First-principles data

Compound, Symmetry, Case, measured, Method, Remark, Result
XeF2 adsorbed on the amorphous InGaZnO4 surface carrying 6.9 OH per square nanometre, -, "adsorbed without dissociation, 0.86/nm²", -, ωB97M-V//r2SCAN+rVV10, "not checked against measurements; one small patch, and a learned potential made the glass; the surface is metastable, as it has a lower form; at best metastable, as a reacted form is lower in r2SCAN+rVV10", adsorbate binding energy E_b (more negative = stronger binding) -0.75 eV
CH2CHCHCH2O* → CH2CHCHCH2* + O* on Rh(111), -, -, -, harmonic transition-state theory on rev-vdW-DF2, this method missed its lab check on barriers, "log10 k_fwd (s⁻¹) at 200 °C 6.5; log10 k_fwd (s⁻¹) at 300 °C 7.7; log10 k_fwd (s⁻¹) at 400 °C 8.6; lg(k_rev/s⁻¹) at 300 °C, site-normalised, unit coverages 1.9"
amorphous In-Ga-Zn oxide (In:Ga:Zn = 4:2:3), -, "O atom (neighbours In at 2.03 Å (which has 6 O), In at 2.07 Å (5 O), In at 2.08 Å (5 O)), defect-free, quenched sample 1, 1 eV broadening, energy scale calibrated to ZnO's measured peak", -, r2SCAN with a full core hole, not checked against measurements; a learned potential made the glass, absolute height of the 1st of 3 peaks in the oxygen K-edge absorption spectrum 1.02 Mb; maximum cross-section σ_max of O K-edge absorption peak 2 of 3 0.65 Mb; oxygen K-edge X-ray absorption cross section at peak 3 of 3 0.68 Mb
amorphous SiO2 with a surface OH density of 4.1 nm⁻², -, "band of the bend of OH bonded to Si (mixed with the Si-O stretch of OH bonded to Si; motion of the slab's own bonds; the 4th highest in wavenumber of 4 such; one mode per cell) at the reacting site after the step O-H* + O-MoCl4* → (O)2MoCl3* + HCl (earlier: MoCl5 binds at O-H and loses Cl as HCl), A_cell = 1.5 nm²", -, rev-vdW-DF2, "such values missed their lab check in r2SCAN+rVV10; one small patch, and a learned potential made the glass; the product may have lower forms", harmonic frequency 869 cm-1
clean (110) facet of Mo, -, "reaction InMe3 → InMe2* + Me* (InMe3 = trimethylindium) at a full inhibitor layer of aniline (bound by aniline → C6H6N* + ½ H2; 2.6 per nm²), 1.54 nm² supercell, gas pressure 10 Pa", -, transition-state theory on optB88-vdW//r2SCAN+rVV10, not checked against measurements; an unconfirmed saddle; its electronic state is in doubt; with estimated vibrations, "log10 of the first-order rate constant for reaction of the adsorbed species, in s⁻¹, at 250 °C -7.6"
"single Ir adatom at an A-type step on Ir(111) with 50% Sn in the edge row, at every other site", -, -, -, RPBE, "the same calculation in r2SCAN+rVV10 missed its lab check on metal adatoms; the adatom is metastable, as it's lower once it enters or rearranges the surface; the added element's arrangement is assumed", "ΔE_ads at the bottom of the step, from the free atom (negative for exothermic adsorption) -5.855 eV"
a shorted capacitor of tetragonal (P4mm) BaTiO3 (001) between Pt(001) electrodes, -, "17 cation planes thick, ending in TiO2, at -2% biaxial strain, fcc Pt strained to fit the film, abrupt single-domain model, planes counted from the interface that the polarization points away from", -, r2SCAN+rVV10, not checked against measurements, "avg. cation Bader charge, cation plane no. 13 2.28 e; avg. cation Bader charge, cation plane no. 14 1.56 e; avg. cation Bader charge, cation plane no. 15 2.28 e; avg. cation Bader charge, cation plane no. 16 1.55 e; avg. cation Bader charge, cation plane no. 17 2.12 e"
ZrNi2Si2, I4/mmm, -, "a = 3.75, c = 9.68 Å (diffraction)", RPBE, -, unit cell dimension a 3.7946 angstrom; cell length c 9.8017 angstrom
gas-phase reaction Li(MeCp) → Li + MeCp, -, -, -, ωB97M(2)//PBE0-D3(BJ), not checked against measurements, reaction enthalpy for bond cleavage at 298 K 343.8 kJ/mol
the gas-phase reaction CH3N(CH3)CH2CHCH2 → N(CH3)2 + CH2CHCH2, -, -, -, r2SCAN-D4//PBE0-D3(BJ), not checked against measurements, 298 K enthalpy of reaction 221.7 kJ/mol
Al5W, P6322, 0.2 at.% excess Al, -, r2SCAN + transition-state theory with r2SCAN vibrations, this method missed its lab check on diffusion in compounds; a lower path may exist, "activation energy for net-transport (non-tracer) diffusion of W in the basal plane at 300 °C 5.17 eV; log10 of the mass-transport (not tracer) diffusion coefficient of W in cm²/s at 100 °C in the basal plane -72.0; log10 of the mass-transport (not tracer) diffusion coefficient of W in cm²/s at 300 °C in the basal plane -47.6; log10 of the mass-transport (not tracer) diffusion coefficient of W in cm²/s at 400 °C in the basal plane -40.9; pre-exponential factor of the net-transport (non-tracer) diffusion coefficient of W in the basal plane 0.007 cm²/s; V_a of basal-plane D_W (net-transport diffusivity, not tracer) 1.07 atomic volumes"
gas-phase DEA reaction IrHCl3 + e⁻ → IrHCl2⁻ + Cl, -, -, -, CCSD(T)//ωB97X-D3(BJ), not checked against measurements, 0 K thermochemical limit for the reaction -0.67 eV
bare AlN(11-20) surface, -, "reaction Zn (adatom) + Al (top layer) → Zn (top layer) + Al (adatom) (an adatom's exchange into the top layer), lateral cell area of 1.07 nm²", -, transition-state theory on HSE06-D3(BJ)//r2SCAN+rVV10, not checked against measurements, log10 of the rate constant in s⁻¹ at 1100 °C 2.4; log10 of the rate constant in s⁻¹ at 1350 °C 4.0; log10 of the rate constant in s⁻¹ at 1600 °C 5.2
SiHCl3* on Si-terminated NiSi2(111), -, -, -, detailed balance with unit sticking on optB88-vdW//rev-vdW-DF2, the same calculation in rev-vdW-DF2 missed its lab check on binding energies, log10 of the thermal desorption rate constant k_des in s⁻¹ at 200 °C 11.2; log10 of the thermal desorption rate constant k_des in s⁻¹ at 300 °C 11.9; log10 of the thermal desorption rate constant k_des in s⁻¹ at 400 °C 12.4
bare (100) face of TiN, -, "reaction Ru(EtCp)2 → C14H17Ru* + H* (by C-H scission, on the surface's metal atoms; Ru(EtCp)2 = bis(ethylcyclopentadienyl)ruthenium) at a full inhibitor layer of hexamethyldisilazane (bound by SiMe3(NHSiMe3) → Si2C6H18N* + ½ H2; 1.7 per nm²), slab cell with a surface area of 1.78 nm²", -, r2SCAN+rVV10, its electronic state is in doubt, "q_B(reacting Ti, TS) from Bader charge analysis 1.87 e; q_B(reacting C, TS) from Bader charge analysis -0.35 e; q_B(reacting H, TS) from Bader charge analysis -0.21 e"
"initially bare Cu(100), after adsorbing 15.8 H per nm²", -, 1.01 nm² cell, -, r2SCAN+rVV10, "a rebuilt layer, which a real surface needn't reach; this method missed its lab check on level shifts", E_vac − E_F 4.77 eV; shift in work function (ΔΦ) caused by the surface modification 0.18 eV
bare Ru(0001), -, "bis(cyclopentadienyl)ruthenium adsorbed on a full inhibitor layer of ethanol (bound by EtOH → C2H5O* + ½ H2; 5.7 per nm²), less one molecule per cell,, 1.57 nm² cell, gas at 10 Pa", -, transition-state theory on rev-vdW-DF2//r2SCAN+rVV10, not checked against measurements; with estimated vibrations, "log10(θ) at adsorption-desorption equilibrium for the intact molecule, 250 °C, reactions ignored -8.0"
an isolated pair of neutral Rb and Pt atoms, -, "lowest electronic state found, head-on collision, by centre-of-mass energy", -, scalar-relativistic MP2, "not checked against measurements; lacks spin-orbit coupling, which matters here", distance of closest approach at 1 eV 1.888 angstrom; distance of closest approach at 3 eV 1.801 angstrom; distance of closest approach at 10 eV 1.636 angstrom; distance of closest approach at 30 eV 1.434 angstrom; distance of closest approach at 100 eV 1.181 angstrom
gas-phase reaction Al(CH3CH(CH2)CH3)I2 → AlI2 + CH3CH(CH2)CH3, -, -, -, RPBE//PBE0-D3(BJ), not checked against measurements, 298 K enthalpy of reaction 258.9 kJ/mol
Mn substituting for Ni at the Σ3 (111)[1-10] symmetric tilt grain boundary in CsCl-type NiAl, -, 1.76 solutes per nm² of boundary, -, r2SCAN + Landauer transport, this method missed its lab check on pure metals' clean boundaries; what a magnetic solute adds depends strongly on the functional; may not be converged, spin-up specific resistance 1.46 fΩ m²; RA_↓ 2.05 fΩ m²
SrAuCd, #62, "DFT-r2SCAN optimised structure, b_0 < a_0 < c_0", -, HSE, -, ρλ along the a axis at constant λ 20.9 ×10⁻¹⁶ Ω m²; b-axis ρ₀λ figure of merit in the constant-mean-free-path approximation 14.6 ×10⁻¹⁶ Ω m²; ρλ along the c axis at constant λ 21.8 ×10⁻¹⁶ Ω m²; resistivity-mean free path product ρλ in the constant-λ approximation (from the orientationally averaged conductivity) 18.5 ×10⁻¹⁶ Ω m²
Si(111):H (1 H per top Si), -, "etch step (*Si)SiH3 + H(g) → *Si• + SiH4(g) (H• breaking the last Si-Si back bond), 1.15 nm² slab model", -, HSE06-D3(BJ)//r2SCAN+rVV10 with a ωB97M-V cluster correction, r2SCAN+rVV10 missed its lab check on barriers; no saddle was found; semilocal DFT tends to lower or remove radicals' barriers, "effective barrier (largest energy rise from an earlier to a later state along the pathway, including desorption) 0.24 eV"
gas-phase reaction SnH3Br → SnH2 + HBr, -, -, -, ωB97M(2)//PBE0-D3(BJ), not checked against measurements, one-step activation enthalpy at 298 K 201.9 kJ/mol
"bare WC(0001), ending in W", -, "reaction Ru(EtCp)2 → C14H17Ru* + H* (by C-H scission; Ru(EtCp)2 = bis(ethylcyclopentadienyl)ruthenium) at a full inhibitor layer of aniline (bound by aniline → C6H6N* + ½ H2; 3.4 per nm²), 0.88 nm² supercell, gas pressure 10 Pa", -, transition-state theory on r2SCAN+rVV10, not checked against measurements; an unconfirmed saddle; crowded by its periodic images; other bonds change too; with estimated vibrations, "Arrhenius activation energy of the reaction from the adsorbed state at 250 °C 1.26 eV; log₁₀ of the Arrhenius prefactor for the surface reaction starting from the adsorbed state, in s⁻¹, at 250 °C 13.4; log10 of the first-order rate constant for reaction of the adsorbed species, in s⁻¹, at 250 °C 1.3"